{"compound": "farringtonite tribasic magnesium phosphate", "method": "HSE06+D3", "lattice parameter a [Å]": 5.060, "b lattice parameter [Å]": 8.133, "c-axis length [Å]": 8.775, "crystallographic angle β [°]": 121.27, "measured": "a = 5.075, b = 8.236, c = 8.831 Å (powder XRD, on the paper's own axes)"}
{"compound": "orthorhombic Fe7C3", "space_group": "Pnma, No. 62", "method": "r²SCAN", "lattice parameter a [Å]": 4.499, "b lattice parameter [Å]": 6.854, "c-axis length [Å]": 11.805, "measured": "a = 4.537, b = 6.892, c = 11.913 Å (diffraction, on the paper's own axes)"}
{"compound": "orthorhombic barium diiodide", "method": "PBEsol", "lattice parameter a [Å]": 8.764, "c-axis length [Å]": 10.574, "measured": "a = 8.922, b = 5.304, c = 10.695 Å (diffraction, on the paper's own axes)"}
{"compound": "MgCu2-type ZrZn2", "method": "revTPSS", "lattice parameter a [Å]": 7.289, "measured": "a = 7.396 Å (MgCu2 (C15) type, at 35 at.% Zr)"}
{"compound": "BiMg2VO6", "space_group": "Pnma, No. 62", "method": "revPBE", "lattice parameter a [Å]": 12.655, "b lattice parameter [Å]": 5.550, "c-axis length [Å]": 8.075}
{"compound": "lithium tetrahydroborate", "space_group": "Pnma, No. 62", "method": "HSE06", "lattice parameter a [Å]": 7.415, "b lattice parameter [Å]": 4.372, "c-axis length [Å]": 6.469}
{"compound": "cotunnite-type SnCl2", "space_group": "Pnma", "method": "r²SCAN", "lattice parameter a [Å]": 8.062, "b lattice parameter [Å]": 4.284, "c-axis length [Å]": 9.683, "measured": "a = 7.793, b = 4.43, c = 9.207 Å (diffraction, on the paper's own axes)"}
{"compound": "CrSi", "space_group": "P213", "method": "PBE", "lattice parameter a [Å]": 4.593, "measured": "a = 4.629 Å (cubic B20, X-ray diffraction)"}
{"compound": "spinel ZnCr2Se4", "method": "PBE", "lattice parameter a [Å]": 10.593, "measured": "a = 10.443 Å (cubic)"}
{"compound": "thallium gallium ditelluride", "space_group": "I4/mcm, No. 140", "method": "HSE06+D3", "lattice parameter a [Å]": 8.269, "c-axis length [Å]": 6.736, "measured": "a = 8.429 Å"}
{"compound": "CdI2-type magnesium diiodide", "method": "HSE06+D3", "lattice parameter a [Å]": 4.086, "c-axis length [Å]": 6.694, "measured": "a = 4.14, c = 6.9 Å (CdI2 type)"}
{"compound": "dithallium tritelluride", "space_group": "Cc, No. 9", "method": "MS2", "lattice parameter a [Å]": 11.839, "b lattice parameter [Å]": 6.681, "c-axis length [Å]": 10.157, "crystallographic angle β [°]": 121.97}
{"compound": "YbAgGe", "space_group": "P-62m, No. 189", "method": "LDA", "lattice parameter a [Å]": 6.903, "c-axis length [Å]": 4.169, "measured": "a = 7.052, c = 4.139 Å (diffraction)"}
{"compound": "delafossite palladium cobalt oxide", "space_group": "R-3m, No. 166", "method": "revPBE+D3", "lattice parameter a [Å]": 2.829, "c-axis length [Å]": 17.809, "measured": "a = 2.83, c = 17.73 Å (3R delafossite, 300 K)"}
{"compound": "Ti2Ag", "space_group": "I4/mmm", "method": "HSE06", "lattice parameter a [Å]": 2.943, "c-axis length [Å]": 11.848, "measured": "a = 2.95 Å (MoSi2 type (C11b))"}
{"compound": "α-magnesium dihydride", "space_group": "P42/mnm, No. 136", "method": "r2SCAN0", "lattice parameter a [Å]": 4.468, "c-axis length [Å]": 2.989, "measured": "a = 4.501, c = 3.01 Å (α, rutile)"}
{"compound": "olivine lithium nickel phosphate", "method": "revPBE+D3", "remark": "D3 may have made this false", "lattice parameter a [Å]": 10.023, "b lattice parameter [Å]": 5.853, "c-axis length [Å]": 4.682, "measured": "a = 10.036, b = 5.856, c = 4.676 Å (powder X-ray diffraction, on the paper's own axes)"}
{"compound": "thio-LISICON Li4GeS4", "method": "r2SCAN0", "lattice parameter a [Å]": 14.008, "b lattice parameter [Å]": 7.718, "c-axis length [Å]": 6.144, "measured": "a = 14.034, b = 7.755, c = 6.15 Å (diffraction, on the paper's own axes)"}
{"compound": "BaTm2CuO5", "space_group": "Pnma", "method": "r²SCAN", "lattice parameter a [Å]": 12.007, "b lattice parameter [Å]": 5.594, "c-axis length [Å]": 7.043, "measured": "a = 12.101, b = 5.628, c = 7.079 Å (diffraction, on the paper's own axes)"}
{"compound": "spinel zinc thiochromite", "space_group": "Fd-3m, No. 227", "method": "BLYP", "lattice parameter a [Å]": 10.204, "measured": "a = 9.986 Å (spinel)"}
{"compound": "Sr2Bi2O5", "space_group": "Pnma, No. 62", "method": "SCAN", "lattice parameter a [Å]": 14.283, "b lattice parameter [Å]": 6.170, "c-axis length [Å]": 7.630, "measured": "a = 14.293, b = 6.172, c = 7.651 Å (XRD, on the paper's own axes)"}
{"compound": "Cs2AgVS4", "space_group": "Fddd", "method": "r2SCAN+D3", "lattice parameter a [Å]": 5.814, "b lattice parameter [Å]": 13.970, "c-axis length [Å]": 24.039, "measured": "a = 5.846, b = 13.943, c = 24.241 Å (diffraction, on the paper's own axes)"}
{"compound": "SrSn2Se4", "space_group": "Fdd2, No. 43", "method": "optB86b-vdW", "remark": "it relaxed far from the starting structure", "lattice parameter a [Å]": 21.017, "b lattice parameter [Å]": 21.193, "c-axis length [Å]": 14.937, "measured": "a = 21.892, b = 21.893, c = 13.547 Å (293 K, diffraction, on the paper's own axes)"}
{"compound": "Pd3Si", "space_group": "Pnma", "method": "r²SCAN", "lattice parameter a [Å]": 5.860, "b lattice parameter [Å]": 7.543, "c-axis length [Å]": 5.260, "measured": "a = 5.735, b = 7.555, c = 5.26 Å (diffraction, on the paper's own axes)"}